RuCuAl2 (P4mm)
functional: PBEsol
energy of formation: -0.49 eV per atom

ZrTiSe4 (P-4m2)
functional: PBEsol
remark: doubtful: it includes the strain energy of another functional's geometry
energy of formation: -0.92 eV per atom

FeCo2Pd (C2/m)
functional: PBEsol
energy of formation: 0.16 eV per atom

PtAl2 (I4/mmm)
functional: r2SCAN
energy of formation: -0.76 eV per atom
experimental value: PtAl2 (Fm-3m): formation enthalpy -252 kJ/mol, or -0.8706 eV/atom (quoted from the de Boer and Pretorius compilations)